- CLYC (YLiCs2Cl6), uniaxially strained by -1.6% along [001]: LDA volume 25.8 Å³/atom; vs experiment: unstrained YLiCs2Cl6 (Fm-3m): volume 28.82 Å³/atom (diffraction)
- L10 FeNi, uniaxially strained by +3% along [001]: LDA volume 10.4 Å³/atom; vs experiment: unstrained FeNi (P4/mmm): volume 11.49 Å³/atom (diffraction)
- GaAgOSe (space group Pmm2), P = 2 GPa: PBE+D3(BJ) volume 17.6 Å³/atom
- SnInAg2 (space group P-6m2): PBE volume 22.2 Å³/atom